Calculated properties

Ba2FeNbO6 [P4/mmm], alternating spin-up and spin-down (001) planes / DFT (PBE) / V/N 13.7 Å^3/atom
AlB2-type VB2 [P6/mmm] / r2SCAN+rVV10 / V/N 7.8 Å^3/atom; vs expt.: volume 7.82 Å³/atom (diffraction)
ordered Sn0.5Si0.5O2 [C2/m] / DFT (PBEsol) / V/N 19.2 Å^3/atom
SrHfNi2Sb4 [P4mm], at 2 GPa / MACE-MPA-0 (machine-learned potential) / V/N 22.3 Å^3/atom
CaZnGeSb2 [P-6m2] / PET-MAD-S 1.6 (machine-learned potential) / V/N 28.8 Å^3/atom
Hf2GeSiTe8 [Pmmm] / DFT (r2SCAN) / V/N 31.2 Å^3/atom
Zn3Bi2S2Cl8 [C2/m] / PET-OMAD-S+D3(BJ) (machine-learned potential) / V/N 22.4 Å^3/atom
tetragonal CaWO4, ε_biax = -1% in the (001) plane / PET-OMat-S (machine-learned potential) / V/N 13.4 Å^3/atom; vs expt.: unstrained CaWO4 (I41/a): volume 13.03 Å³/atom (diffraction)
Sr2PNbTe6 [P-3m1] / MACE-MPA-0 (machine-learned potential) / V/N 32.1 Å^3/atom
ordered YSc0.5In0.5N2 [P2/m] / MACE-MPA-0 (machine-learned potential) / V/N 13.4 Å^3/atom
TaGeSi [P3212], +2% biaxial strain in the (11-20) plane / MACE-MPA-0 (machine-learned potential) / V/N 15.7 Å^3/atom
wurtzite InN / optB88-vdW / V/N 16.4 Å^3/atom; vs expt.: volume 15.39 Å³/atom (diffraction)
zinc-blende GaN [F-43m], -1.2% biaxial strain in the (110) plane / DFT (PBEsol) / V/N 11.2 Å^3/atom; vs expt.: unstrained GaN (P63mc): volume 11.52 Å³/atom (diffraction)
RbOs2C6 [Fd-3m] / DFT (PBEsol) / V/N 19.1 Å^3/atom
Co3NiSi4 [R3] / DFT-LDA / V/N 10.4 Å^3/atom
MgO [Fm-3m] / PET-OMAD-S (machine-learned potential) / V/N 9.4 Å^3/atom; vs expt.: volume 9.34 Å³/atom (300 K, diffraction)
CdNiV2O6 [P1] / PBE+U / V/N 11.2 Å^3/atom
tetragonal HfO2, ε_biax = -2% in the (001) plane / CHGNet 0.3.0 (machine-learned potential) / V/N 11.0 Å^3/atom; vs expt.: unstrained HfO2 (P21/c): volume 11.53 Å³/atom (diffraction)
Fe2InO4 [R-3m], ε_biax = +3% in the (0001) plane / DFT (PBEsol) / V/N 12.2 Å^3/atom
BaNiS2 [P4/nmm], uniaxial strain ε = +2% along [001] / PET-MAD-S 1.6 (machine-learned potential) / V/N 21.9 Å^3/atom; vs expt.: unstrained BaNiS2 (P4/nmm): volume 21.82 Å³/atom (diffraction)
NiFeCr4S8 [F-43m] / MACE-MPA-0 (machine-learned potential) (remark: not the ground state) / V/N 16.8 Å^3/atom
W2MoSi6 [C2/m] / DFT (PBEsol) / V/N 13.3 Å^3/atom
NaAgCl2 [P3m1] / MACE-MPA-0 (machine-learned potential) / V/N 29.2 Å^3/atom
Cs2YAgCl6 [P4/mmm], P4/mmm order with 67% unlike pairs / DFT (PBEsol) / V/N 29.7 Å^3/atom
TlO4Cl [F-43m], ε_biax = +1.5% in the (110) plane / SevenNet-l3i5 (machine-learned potential) / V/N 19.9 Å^3/atom; vs expt.: unstrained TlO4Cl (F-43m): volume 18.36 Å³/atom (diffraction)
MgScGaO4 [R3m], uniaxial strain ε = +4.5% along [0001] / DFT-LDA / V/N 11.3 Å^3/atom
LaYBr3Cl3 [P-6], ε_biax = +2.25% in the (0001) plane / PET-MAD-S 1.6 (machine-learned potential) / V/N 28.1 Å^3/atom
ZrHf5C6 [C2/m] / DFT (r2SCAN) / V/N 12.5 Å^3/atom
CsCl-type CoSi / DFT (r2SCAN) / V/N 10.5 Å^3/atom
LiBaV2O6 [P4/mmm] / PBE+U / V/N 11.6 Å^3/atom
ordered Sn0.25Ge0.25Si0.5O2 [C2], uniaxial strain ε = -1.6% along [100] / r2SCAN+rVV10 / V/N 14.0 Å^3/atom
TiSiC2 [P3m1] / DFT (PBEsol) / V/N 11.6 Å^3/atom